Simulation summary

* RbKI2O6 in Pm, No. 6: HSE computed minimum direct band gap 3.966 eV
* Mg3HgS4 in P-43m: r²SCAN unit-cell parameter a 5.719 Å, density 3.566 g/cm^3, mean NN distance 2.462 Å, shortest bond length from Hg to its first coordination sphere 2.568 Å, longest center-to-vertex distance in the Hg coordination polyhedron 2.568 Å
* Sc2AuIn in P4/mmm: r²SCAN electronic density of states near the Fermi level (within about 0.2 eV) 0.677 states/eV per atom
* Sn2Si3Ge5 in R3m, No. 160, +1.5% shear, axes [0001] and [1-100]: r²SCAN strain energy Es 0.723 meV/atom, τ 0.641 GPa
* YZn in Cmcm, No. 63: GGA-PBEsol density 5.718 g/cm^3, mean NN distance 2.845 Å, unit-cell parameter a 3.631 Å, lattice parameter b 11.17 Å, length of lattice vector c 4.418 Å, ⟨d⟩ from the Zn site to its 2 NNs 2.686 Å
* HfAgSn2 in P4/mmm, No. 123: PET-OMAD-S (machine-learned potential) bulk modulus 92 GPa
* Al3In2P4Sb in P1: r²SCAN direction-averaged hole mass mh (harmonic mean) 0.282 mₑ, Γ-point frequency of the computational cell's topmost phonon branch 429.1 cm^-1, ΔH_mix relative to In5P4Sb (I-4) and Al5P4Sb (I-4) 3.982 meV/atom
* Pt5GaP in P4/mmm, No. 123, -4.5% [110] uniaxial strain, lateral dimensions fixed: SevenNet-l3i5 (machine-learned potential) (remark: without LO-TO splitting) top zone-centre optical mode 368 cm^-1
* Li3AlP2 in Ibam, No. 72: r2SCAN+SOC E_form -0.79 eV atom⁻¹
* CaMn2NAs in Cmcm, No. 63: PET-OMat-S (machine-learned potential) (remark: not the ground state) Debye temperature from elastic constants 461.2 K
* FrAg3S2 in P-3m1, No. 164: HSE06+BSE Eb (lowest direct exciton) 0.438 eV, lowest bright exciton energy 2.805 eV, refractive index at 589 nm including excitonic effects 2.508
* Mg2PtCu in P4/mmm: r²SCAN E_form -0.50 eV atom⁻¹
* NbO-type tungsten mononitride, biaxially strained by +2% in the (001) plane, cell otherwise fixed: GGA-PBEsol ρ0 × λ (∥ c) 11.31 10⁻¹⁶ Ω m², strain energy Es 26.23 meV/atom, average of the two in-plane principal stresses (tension taken as positive) 17.44 GPa
* Mo2RuNi in Pmmm, No. 47: GGA-PBEsol atomic volume 13.6 Å^3/atom
* Na2CaCl4 in C2/m, No. 12: MACE-MPA-0 (machine-learned potential) bulk modulus 16 GPa
* titanium monosulfide in P63/mmc, No. 194: SCAN+rVV10 atomic volume 14.7 Å^3/atom; vs experimental value: volume 15.18 Å³/atom (diffraction)
* NaMoCl6 in R-3, No. 148, +2% [0001] uniaxial strain: r²SCAN computed VBM–CBM gap 0.00 eV
* NiAs-type titanium arsenide, +4.5% shear, axes [11-20] and [1-100]: r²SCAN electronic density of states near the Fermi level (within about 0.2 eV) 0.750 states/eV per atom, average vF 3.135 10⁵ m/s, isotropically averaged Drude plasma energy 3.448 eV, direction-averaged ρλ 13.80 10⁻¹⁶ Ω m², strain energy Es 6.455 meV/atom, τ 2.638 GPa
* K2AgOBr in P4/mmm, No. 123: MACE-MPA-0 (machine-learned potential) lowest zone-centre optic mode frequency (negative when imaginary) 50.14 cm^-1
* Sc2LaNi in P4mm, No. 99: GGA-PBEsol electronic density of states near the Fermi level (within about 0.2 eV) 1.511 states/eV per atom, average vF 2.025 10⁵ m/s, polycrystalline shear modulus in the Voigt-Reuss-Hill approximation 19.83 GPa, isotropic Young's modulus in the Voigt–Reuss–Hill (VRH) scheme 53.60 GPa, elastic modulus C11 100.0 GPa, elastic modulus C12 36.36 GPa
* Sc2RuIr in P4/mmm, No. 123: r²SCAN bulk modulus 167 GPa
* SrTe2O6 in R3, No. 146: MACE-MPA-0+D3(BJ) (machine-learned potential) E_form -1.68 eV atom⁻¹
* FrAu2CuSe2 in C2/m: GGA-PBEsol lowest zone-centre optic mode frequency (negative when imaginary) 34.23 cm^-1, one-third of the trace of the high-frequency dielectric tensor 6.421, zero-frequency electronic refractive index (directional average) 2.534
* Na2PbZnF6 in Fm-3m, No. 225: PET-MAD-S 1.6+D3(BJ) (machine-learned potential) (remark: without LO-TO splitting) top zone-centre optical mode 518 cm^-1